{"compound": "monoclinic ordered ReS1.5Se0.5", "space_group": "No. 6", "method": "rev-vdW-DF2", "density of states N(E) averaged over approximately EF ± 0.4 eV [states/eV per atom]": 0.299}
{"compound": "monoclinic CrMoN2", "space_group": "No. 9", "method": "WC", "remark": "doubtful", "density of states N(E) averaged over approximately EF ± 0.4 eV [states/eV per atom]": 0.527}
{"compound": "monoclinic HfRuN", "space_group": "No. 6", "system": "in the unit cell of HfZrN", "method": "LDA", "remark": "doubtful: a control may not isolate what it is meant to, or may not be quite as described", "density of states N(E) averaged over approximately EF ± 0.4 eV [states/eV per atom]": 0.589}
{"compound": "orthorhombic PtPd2", "space_group": "No. 69", "method": "r²SCAN+SOC", "remark": "doubtful", "density of states N(E) averaged over approximately EF ± 0.4 eV [states/eV per atom]": 1.476}
{"compound": "tetragonal ZrMn4Al8", "space_group": "No. 139", "method": "r²SCAN", "density of states N(E) averaged over approximately EF ± 0.4 eV [states/eV per atom]": 0.566}
{"compound": "tetragonal K3TaBi2O9", "space_group": "No. 123", "method": "PBE", "remark": "doubtful", "density of states N(E) averaged over approximately EF ± 0.4 eV [states/eV per atom]": 0.172}
{"compound": "trigonal NbSi5C6", "space_group": "No. 156", "method": "GFN1-xTB (tight binding)", "density of states N(E) averaged over approximately EF ± 0.4 eV [states/eV per atom]": 0.296}
{"compound": "Mn2CoNi", "space_group": "Pmmm", "system": "at 4 GPa", "method": "PBE", "density of states N(E) averaged over approximately EF ± 0.4 eV [states/eV per atom]": 1.263, "largest on-site spin moment [μ_B]": 2.346}
{"compound": "trigonal Mo2SbTe3", "space_group": "No. 156", "method": "PBE+D3(BJ)", "density of states N(E) averaged over approximately EF ± 0.4 eV [states/eV per atom]": 0.756}
{"compound": "trigonal WTaS2Se2", "space_group": "No. 164", "method": "LDA", "density of states N(E) averaged over approximately EF ± 0.4 eV [states/eV per atom]": 0.318}
{"compound": "orthorhombic Hf3Nb2WN6", "space_group": "No. 65", "system": "at p = 5 GPa", "method": "PBE", "density of states N(E) averaged over approximately EF ± 0.4 eV [states/eV per atom]": 0.421}
{"compound": "Fe3GaC", "space_group": "Pm-3m", "system": "no spin", "method": "PBEsol", "remark": "doubtful", "density of states N(E) averaged over approximately EF ± 0.4 eV [states/eV per atom]": 1.272}
{"compound": "trigonal MnNiO2", "space_group": "No. 156", "method": "AM05", "density of states N(E) averaged over approximately EF ± 0.4 eV [states/eV per atom]": 0.842, "spin polarisation in the vicinity of the Fermi level [%]": -21.30, "largest on-site spin moment [μ_B]": 4.295}
{"compound": "TaB2", "space_group": "P63/mmc", "system": "on the lattice of WB2", "method": "PW91", "density of states N(E) averaged over approximately EF ± 0.4 eV [states/eV per atom]": 0.107}
{"compound": "tetragonal Mn2CoPdNi12", "space_group": "No. 139", "method": "PBEsol", "density of states N(E) averaged over approximately EF ± 0.4 eV [states/eV per atom]": 1.297, "spin polarisation in the vicinity of the Fermi level [%]": -33.40, "largest on-site spin moment [μ_B]": 3.137}
{"compound": "hexagonal ScZnSi", "space_group": "No. 187", "system": "in the unit cell of ScAuSi", "method": "r²SCAN", "density of states N(E) averaged over approximately EF ± 0.4 eV [states/eV per atom]": 0.453}
{"compound": "hexagonal W2TaReS8", "space_group": "No. 187", "method": "PBE+D3(BJ)", "density of states N(E) averaged over approximately EF ± 0.4 eV [states/eV per atom]": 0.368, "spin polarisation in the vicinity of the Fermi level [%]": 11.95}
{"compound": "trigonal BaSr2Pb3O9", "space_group": "No. 164", "method": "r²SCAN", "remark": "doubtful", "density of states N(E) averaged over approximately EF ± 0.4 eV [states/eV per atom]": 0.089}
{"compound": "monoclinic ZrMoSe5", "space_group": "No. 6", "system": "at p = 2.5 GPa", "method": "LDA", "remark": "doubtful: the cells may differ in a second way, such as a distortion that only some of them made, so their differences needn't come from the stated change", "density of states N(E) averaged over approximately EF ± 0.4 eV [states/eV per atom]": 0.484}
{"compound": "hexagonal ZrFe6Ge6", "space_group": "No. 191", "system": "ferromagnetic (0001) sheets with alternating magnetization", "observed": "ZrFe6Ge6 (P6/mmm): ordered moment = 1.96 μB (for Fe, 2 K, powder neutron diffraction)", "method": "r²SCAN", "density of states N(E) averaged over approximately EF ± 0.4 eV [states/eV per atom]": 0.369, "largest on-site spin moment [μ_B]": 2.507, "energy difference E − E(FM start) [meV per Fe atom]": -34.87}
{"compound": "monoclinic MoVSn2Se8", "space_group": "No. 6", "system": "(001) biaxial strain, ε∥ = +1.6%, ε⊥ = 0", "method": "rev-vdW-DF2", "density of states N(E) averaged over approximately EF ± 0.4 eV [states/eV per atom]": 0.437, "ΔE vs. the undeformed cell [meV atom⁻¹]": 3.697, "⟨σ∥⟩ (tension positive) [GPa]": 1.540}
{"compound": "Pt3Ni5Ge3Si5", "space_group": "Pm", "system": "+1.5% biaxial strain in the (001) plane", "method": "r²SCAN", "density of states N(E) averaged over approximately EF ± 0.4 eV [states/eV per atom]": 0.273}
{"compound": "LiFeNbO4", "space_group": "Imma", "method": "optB88-vdW", "remark": "doubtful: the run may have ended in a false, metastable or unconverged electronic or spin state", "density of states N(E) averaged over approximately EF ± 0.4 eV [states/eV per atom]": 0.640, "spin polarisation in the vicinity of the Fermi level [%]": 2.25, "largest on-site spin moment [μ_B]": 1.600}
{"compound": "monoclinic HfZr2CN2", "space_group": "No. 5", "system": "uniaxial strain ∥ [010]: +2.4%", "method": "PBE", "density of states N(E) averaged over approximately EF ± 0.4 eV [states/eV per atom]": 0.276, "ΔE vs. the undeformed cell [meV atom⁻¹]": 8.007, "σ (uniaxial, tension positive) [GPa]": 8.678}